Simulation summary

Calculations on GaBP2 in R3m, No. 160 with r2SCAN meta-GGA yield a cell length a of 3.527 angstrom, a length of lattice vector c of 17.61 angstrom, a density ρ of 3.741 g cm⁻³, a mean nearest-neighbour distance of 2.075 angstrom, a shortest bond length from Ga to its first coordination sphere of 2.251 angstrom and a longest center-to-vertex distance in the Ga coordination polyhedron of 2.337 angstrom. Calculations on ordered In0.5Ga0.5Se0.75Te0.25 in P3m1, No. 156 with PBE+D3(BJ) yield a cell length a of 3.969 angstrom, a length of lattice vector c of 16.45 angstrom, a density ρ of 5.428 g cm⁻³ and a mean nearest-neighbour distance of 2.605 angstrom. Calculations on ordered Mg0.5Zn0.5Te in P-4m2, No. 115 with DFT (PBEsol) yield a cell length a of 4.402 angstrom, a length of lattice vector c of 6.319 angstrom, a density ρ of 4.676 g cm⁻³ and a mean nearest-neighbour distance of 2.680 angstrom. As measured, MgI2 (hexagonal, P-3m1) has a density of 4.43 g/cm³. Calculations on MgI2 in R-3m, No. 166 with PBE+D3(BJ) yield a cell length a of 4.124 angstrom, a length of lattice vector c of 20.55 angstrom, a density ρ of 4.578 g cm⁻³, a mean nearest-neighbour distance of 2.912 angstrom, a shortest bond length from I to its first coordination sphere of 2.912 angstrom and a longest center-to-vertex distance in the I coordination polyhedron of 2.912 angstrom. Calculations on MnFePtPd in Pmmm, No. 47 with DFT (PBEsol) yield a cell length a of 3.667 angstrom, a cell length b of 3.829 angstrom, a length of lattice vector c of 3.848 angstrom, a density ρ of 12.67 g cm⁻³, a mean nearest-neighbour distance of 2.651 angstrom and a shortest bond length from Fe to its first coordination sphere of 2.651 angstrom. Calculations on TaSiC2 in P3m1, No. 156 (+1.5% isotropic strain within the (0001) plane) with DFT (PBE) yield a cell length a of 3.275 angstrom, a length of lattice vector c of 16.34 angstrom, a density ρ of 7.650 g cm⁻³, a mean nearest-neighbour distance of 1.980 angstrom, a shortest bond length from Ta to its first coordination sphere of 2.036 angstrom and a longest center-to-vertex distance in the Ta coordination polyhedron of 2.165 angstrom. Calculations on ordered Ba0.5Ca0.5ZrO3 in Imm2, No. 44 (uniaxially strained by -0.75% along [100]) with DFT (PBE) yield a cell length a of 5.873 angstrom, a cell length b of 8.249 angstrom, a length of lattice vector c of 5.877 angstrom, a density ρ of 5.317 g cm⁻³, a mean nearest-neighbour distance of 2.190 angstrom and a shortest bond length from O to its first coordination sphere of 2.093 angstrom. With rVV10, we obtain for Si2CGe in P-6m2, No. 187 a cell length a of 3.647 angstrom, a length of lattice vector c of 7.704 angstrom, a density ρ of 2.635 g cm⁻³, a mean nearest-neighbour distance of 2.106 angstrom, a shortest bond length from Ge to its first coordination sphere of 2.106 angstrom and a longest center-to-vertex distance in the Ge coordination polyhedron of 2.106 angstrom. With rVV10, we obtain for ordered Sn1.5Si0.5C in P3m1, No. 156 (2 GPa) a cell length a of 3.284 angstrom, a length of lattice vector c of 12.20 angstrom, a density ρ of 5.950 g cm⁻³, a mean nearest-neighbour distance of 2.146 angstrom, a shortest bond length from Si to its first coordination sphere of 2.034 angstrom and a longest center-to-vertex distance in the Si coordination polyhedron of 2.034 angstrom. Calculations on BaFe2C2O7 in Cmcm, No. 63 with PBE+U yield a cell length a of 12.22 angstrom, a cell length b of 8.862 angstrom and a length of lattice vector c of 6.377 angstrom. Calculations on PbZnS2 in P-6m2, No. 187 with rVV10 yield a cell length a of 3.930 angstrom, a length of lattice vector c of 16.92 angstrom, a density ρ of 4.940 g cm⁻³ and a mean nearest-neighbour distance of 2.497 angstrom. In experiments on Bi2Te3 (R-3m), a = 4.383, c = 30.487 Å (hexagonal) and the density is 7.7 g/cm³ (300 K). Calculations on Bi2Te3 in R-3m, No. 166 with PBE+D3(BJ) yield a cell length a of 4.378 angstrom, a length of lattice vector c of 30.20 angstrom, a density ρ of 7.957 g cm⁻³, a mean nearest-neighbour distance of 3.100 angstrom, a shortest bond length from Te to its first coordination sphere of 3.066 angstrom and a longest center-to-vertex distance in the Te coordination polyhedron of 3.235 angstrom. Calculations on HfV4C3 in P6_3/mmc, No. 194 with r2SCAN meta-GGA yield a cell length a of 2.942 angstrom, a length of lattice vector c of 23.86 angstrom, a density ρ of 7.767 g cm⁻³, a mean nearest-neighbour distance of 2.152 angstrom, a shortest bond length from C to its first coordination sphere of 2.001 angstrom and a longest center-to-vertex distance in the C coordination polyhedron of 2.095 angstrom. Experimentally, unstrained SnO2 (rutile, P42/mnm) has a = 4.74, c = 3.19 Å. Experimentally, unstrained SnO2 (tetragonal, P42/mnm) has a density of 6.85 g/cm³ (298 K). Calculations on rutile SnO2 in P42/mnm (-2% biaxial strain in the (001) plane) with DFT (PBE) yield a cell length a of 4.735 angstrom, a length of lattice vector c of 3.290 angstrom, a density ρ of 6.784 g cm⁻³, a mean nearest-neighbour distance of 2.054 angstrom, a shortest bond length from Sn to its first coordination sphere of 2.054 angstrom and a longest center-to-vertex distance in the Sn coordination polyhedron of 2.093 angstrom. Calculations on ordered Ta0.75Nb0.25Ru in I4/mmm, No. 139 with DFT (PBE) yield a cell length a of 4.332 angstrom, a length of lattice vector c of 13.68 angstrom, a density ρ of 13.45 g cm⁻³, a mean nearest-neighbour distance of 2.726 angstrom, a shortest bond length from Ru to its first coordination sphere of 2.693 angstrom and a longest center-to-vertex distance in the Ru coordination polyhedron of 3.209 angstrom. With DFT (PBEsol), we obtain for RuNiAl2 in P4/mmm, No. 123 (+1% isotropic strain within the (001) plane) a cell length a of 3.003 angstrom, a length of lattice vector c of 5.630 angstrom, a density ρ of 6.991 g cm⁻³, a mean nearest-neighbour distance of 2.547 angstrom, a shortest bond length from Ru to its first coordination sphere of 2.546 angstrom and a longest center-to-vertex distance in the Ru coordination polyhedron of 3.003 angstrom. Experiment gives unstrained LuRu3B2 (hexagonal CeCo3B2 type, P6/mmm) a = 5.439 Å. Calculations on LuRu3B2 in P6/mmm (-3% biaxial strain in the (0001) plane) with r2SCAN meta-GGA yield a cell length a of 5.282 angstrom, a length of lattice vector c of 3.075 angstrom, a density ρ of 11.17 g cm⁻³, a mean nearest-neighbour distance of 2.313 angstrom, a shortest bond length from Lu to its first coordination sphere of 3.049 angstrom and a longest center-to-vertex distance in the Lu coordination polyhedron of 3.075 angstrom. With r2SCAN meta-GGA, we obtain for ordered Mg0.125Cd0.5Zn0.375O in Pm, No. 6 (uniaxially strained by -1.2% along [001]) a cell length a of 8.174 angstrom, a cell length b of 3.409 angstrom, a length of lattice vector c of 8.044 angstrom, a density ρ of 5.936 g cm⁻³, a mean nearest-neighbour distance of 2.026 angstrom and a shortest bond length from Zn to its first coordination sphere of 1.957 angstrom. With DFT-LDA, we obtain for ordered InP0.2As0.8 in I-4, No. 82 a cell length a of 9.465 angstrom, a length of lattice vector c of 5.988 angstrom, a density ρ of 5.601 g cm⁻³, a mean nearest-neighbour distance of 2.569 angstrom, a shortest bond length from P to its first coordination sphere of 2.532 angstrom and a longest center-to-vertex distance in the P coordination polyhedron of 2.532 angstrom. Measurements on unstrained HfO2 (phase not stated) find a density of 10.108 g/cm³ (X-ray diffraction). Calculations on anatase HfO2 (-3% isotropic strain within the (001) plane) with DFT (PBE) yield a cell length a of 3.885 angstrom, a length of lattice vector c of 11.01 angstrom, a density ρ of 8.416 g cm⁻³, a mean nearest-neighbour distance of 2.028 angstrom, a shortest bond length from O to its first coordination sphere of 2.028 angstrom and a longest center-to-vertex distance in the O coordination polyhedron of 2.167 angstrom. Calculations on Zn2SSe in P-4m2 (+1% biaxial strain in the (001) plane) with DFT (PBE) yield a cell length a of 3.994 angstrom, a length of lattice vector c of 5.524 angstrom, a density ρ of 4.557 g cm⁻³, a mean nearest-neighbour distance of 2.408 angstrom, a shortest bond length from Se to its first coordination sphere of 2.471 angstrom and a longest center-to-vertex distance in the Se coordination polyhedron of 2.471 angstrom. With DFT (PBE), we obtain for Ba4AlFeNb2O12 in Amm2, No. 38 a cell length a of 8.231 angstrom, a cell length b of 8.082 angstrom, a length of lattice vector c of 8.160 angstrom, a density ρ of 6.179 g cm⁻³, a mean nearest-neighbour distance of 2.123 angstrom and a shortest bond length from Ba to its first coordination sphere of 2.752 angstrom. In experiments on Gd12Ni6In (Im-3), a = 9.743 Å. Calculations on Gd12Ni6In in Im-3, No. 204 with PBE+U yield a cell length a of 9.852 angstrom. With r²SCAN+D3(BJ), we obtain for AlB2N2P in Cm (+0.5% biaxial strain in the (001) plane) a cell length a of 13.02 angstrom, a cell length b of 2.963 angstrom, a length of lattice vector c of 8.713 angstrom, a density ρ of 2.629 g cm⁻³, a mean nearest-neighbour distance of 1.620 angstrom and a shortest bond length from P to its first coordination sphere of 1.810 angstrom. With DFT (PBE), we obtain for ordered Sn0.5Ge0.5 in P2, No. 3 a cell length a of 3.108 angstrom, a cell length b of 15.75 angstrom, a length of lattice vector c of 4.169 angstrom, a density ρ of 6.687 g cm⁻³, a mean nearest-neighbour distance of 2.806 angstrom and an angle between the a and c axes of the conventional cell of 111.4 degrees. With DFT (PBEsol), we obtain for Sr3Ti2SnO9 in P4/mmm, No. 123 (uniaxially strained by -2.4% along [001]) a cell length a of 3.982 angstrom, a length of lattice vector c of 11.55 angstrom, a density ρ of 5.632 g cm⁻³, a mean nearest-neighbour distance of 2.103 angstrom, a shortest bond length from O to its first coordination sphere of 1.877 angstrom and a longest center-to-vertex distance in the O coordination polyhedron of 2.012 angstrom. Calculations on Ni2CuSn in Ama2, No. 40 (-2.4% isotropic strain within the (001) plane) with DFT (PBEsol) yield a cell length a of 4.138 angstrom, a cell length b of 8.995 angstrom, a length of lattice vector c of 5.400 angstrom, a density ρ of 9.903 g cm⁻³, a mean nearest-neighbour distance of 2.522 angstrom and a shortest bond length from Cu to its first coordination sphere of 2.490 angstrom. With DFT (PBEsol), we obtain for TaCrN2 in P4/mmm, No. 123 (+4.5% isotropic strain within the (001) plane) a cell length a of 3.164 angstrom, a length of lattice vector c of 4.162 angstrom, a density ρ of 10.40 g cm⁻³, a mean nearest-neighbour distance of 2.081 angstrom, a shortest bond length from N to its first coordination sphere of 2.081 angstrom and a longest center-to-vertex distance in the N coordination polyhedron of 2.237 angstrom. When ZrO2 (P42/nmc) at ambient pressure is measured, a = 3.596, c = 5.177 Å (diffraction). When ZrO2 (tetragonal, P42/nmc) at ambient pressure is measured, the density is 6.1 g/cm³ (high-temperature form). With DFT (PBEsol), we obtain for ZrO2 in P42/nmc (at 7.5 GPa) a cell length a of 3.552 angstrom, a length of lattice vector c of 5.089 angstrom, a density ρ of 6.374 g cm⁻³, a mean nearest-neighbour distance of 2.076 angstrom and a shortest distance between zirconium and a neighbouring atom of 2.076 angstrom. When unstrained HfSiO4 (hafnon, zircon type, I41/amd) is measured, the density is 7 g/cm³. With DFT (PBE), we obtain for HfSiO4 in Ima2 (-1% uniaxial strain along [100]) a cell length a of 5.532 angstrom, a cell length b of 10.12 angstrom, a length of lattice vector c of 10.87 angstrom, a density ρ of 2.954 g cm⁻³, a mean nearest-neighbour distance of 1.727 angstrom and a shortest bond length from Hf to its first coordination sphere of 1.916 angstrom. Calculations on Y2CdSe4 in P3m1, No. 156 (1.5 GPa) with DFT (PBEsol) yield a cell length a of 4.611 angstrom, a length of lattice vector c of 12.04 angstrom, a density ρ of 4.542 g cm⁻³, a mean nearest-neighbour distance of 2.616 angstrom and a shortest distance between cadmium and a neighbouring atom of 2.503 angstrom. With DFT (PBE), we obtain for CuPt-ordered InGaSb2 in R3m a cell length a of 4.546 angstrom, a length of lattice vector c of 22.31 angstrom, a density ρ of 5.341 g cm⁻³, a mean nearest-neighbour distance of 2.741 angstrom, a shortest bond length from Sb to its first coordination sphere of 2.692 angstrom and a longest center-to-vertex distance in the Sb coordination polyhedron of 2.867 angstrom.